Formula; Symmetry; System; lab value; Functional; Remark; Result
NiFe₂V; R3̄m, rhombohedral; -; -; PBEsol; -; calculated VBM–CBM gap 0.00 eV
WV; Fd3̄m, cubic; biaxially strained by -0.75% in the (111) plane; -; MS-PBEl; -; "density of states N(E) averaged over approximately EF ± 0.2 eV 0.893 states/eV per atom; average vF 5.129 10⁵ m/s"
AuScO₂; R3̄m, rhombohedral; -; -; SCAN; -; effective mass of electrons 0.37 mₑ
Al₄P₂AsSb; Amm2, orthorhombic; biaxially strained by +0.75% in the (001) plane; -; r2SCAN; -; "strain energy per atom 0.956 meV/atom; average in-plane normal stress (+ tensile, − compressive) 0.878 GPa"
SiH3Cl; Cmc21; at 4 GPa; -; HSE06+BSE; -; "lowest direct exciton binding energy 0.856 eV; EX (lowest bright state) 5.763 eV; index of refraction at 589 nm (excitons included) 1.907"
CdTi₂; I4/mmm, tetragonal; -; volume = 18.36 Å³/atom (diffraction); r2SCAN; -; V/N 18.2 Å3/atom
SnPb₄Se₂Te₃; R3m, rhombohedral; (0001)-plane biaxial strain: -4.5%, cell clamped out of plane; -; r2SCAN; -; calculated VBM–CBM gap 0.00 eV
baddeleyite-type TaNO; -; biaxially strained by +1.6% in the (010) plane; unstrained TaNO (P21/c): highest zone-centre phonon = 835 cm⁻¹ (powder, Raman at ambient conditions); r2SCAN; without LO-TO splitting; ω_max(Γ) 837 cm^-1
Al₂GaInSb₄; Amm2, orthorhombic; -; -; LAK; -; harmonic mean of the directional hole effective masses 0.146 mₑ
ZnRh₂Si; P4/mmm, tetragonal; -; -; MS-PBEl; -; "density of states N(E) averaged over approximately EF ± 0.2 eV 0.333 states/eV per atom; average vF 5.656 10⁵ m/s"
HfRbCsBr₆; I4̄, tetragonal; -; -; HSE06; doubtful: it includes the strain energy of another functional's geometry; enthalpy of mixing ΔH_mix from the I4/m end members Rb₂HfBr₆ and Cs₂HfBr₆ 1.854 meV/atom
Zn₂Pd₂La₄BC; I4/mmm, tetragonal; uniaxially strained by +2.4% along [100]; -; r2SCAN+SOC; -; "density of states N(E) averaged over approximately EF ± 0.2 eV 0.583 states/eV per atom; strain energy per atom 2.220 meV/atom; σ_uniaxial (tensile > 0) 1.257 GPa"
GaInAsP; I2₁2₁2₁, orthorhombic; -; -; WC; -; calculated VBM–CBM gap 0.44 eV
GaAlPBi; Pmm2, orthorhombic; -; -; r2SCAN; doubtful: the gap is so narrow that the bands may be crossed or inverted; calculated Eg (direct) 0.073 eV
MgBaAsH; P4/nmm, tetragonal; -; -; DD-RSH-CAM; -; calculated Eg (direct) 2.389 eV
PbPdBaSi₂; I4mm, tetragonal; -; -; r2SCAN; -; "calculated density 7.195 g cm⁻³; mean nearest-neighbour distance 2.754 Å; unit-cell parameter a 4.662 Å; unit cell dimension c 10.77 Å; ⟨dNN⟩ (Pb site, 5-fold coordination) 2.868 Å"